First-principles data

crystal & symmetry & case & functional & result & measured \\
\hline
Sn2Ge5 & P-1 & Sb substituting for Ge (site 2 of 5), 1 in 20 & r²SCAN & lattice constant a 4.240 Å; lattice constant b 5.972 Å; lattice constant c 15.28 Å; mean distance from the doped site to its 4 nearest neighbours 2.690 Å; change in volume per atom 2.743 % & - \\
TlSe-type GaInSe$_2$ & #140 & - & r²SCAN & lattice constant a 8.230 Å; lattice constant c 6.096 Å; density 5.510 g/cm³; mean distance to the nearest neighbour 2.573 Å; shortest distance between two atoms 2.415 Å & a = 8.051, c = 6.317 Å (X-ray diffraction) \\
monoclinic Sc$_4$Y$_2$O$_9$ & #8 & - & r²SCAN & lattice constant a 13.52 Å; lattice constant b 3.284 Å; lattice constant c 8.186 Å; β of the conventional cell 99.52 ° & - \\
orthorhombic Cs$_5$HBr$_4$ & #69 & sulfur atom occupying a bromine lattice site (site 2 of 2), 1 out of 12 & r²SCAN & lattice constant a 7.280 Å; lattice constant b 7.207 Å; lattice constant c 35.83 Å; change in volume per atom 0.212 % & - \\
RbScO2 & I-42d & - & HSE06 & lattice constant a 5.964 Å; lattice constant c 8.636 Å; density 3.513 g/cm³; mean distance to the nearest neighbour 2.212 Å; shortest distance between two atoms 1.978 Å & - \\
Cr3Si-type Nb$_3$Si & - & platinum atom occupying a niobium lattice site, 1 out of 24 & r²SCAN & lattice constant a 5.087 Å; mean distance from the doped site to its 14 nearest neighbours 2.973 Å; change in volume per atom -0.641 % & - \\
rhombohedral Ni$_4$BaO$_8$ & #166 & bromine atom occupying a nickel lattice site (site 2 of 2), 1 out of 8 & r²SCAN & lattice constant a 5.762 Å; lattice constant c 19.02 Å; mean distance from the doped site to its 6 nearest neighbours 1.993 Å; change in volume per atom 3.307 % & - \\
rhombohedral Sb$_2$STe$_2$ & #160 & bismuth atom occupying a tellurium lattice site (6-fold site), 12.5% Bi doping, +1.2% biaxial strain in the (0001) plane & rev-vdW-DF2 & lattice constant a 4.234 Å; lattice constant c 28.69 Å; mean distance from the doped site to its 6 nearest neighbours 3.170 Å; change in volume per atom -0.100 % & - \\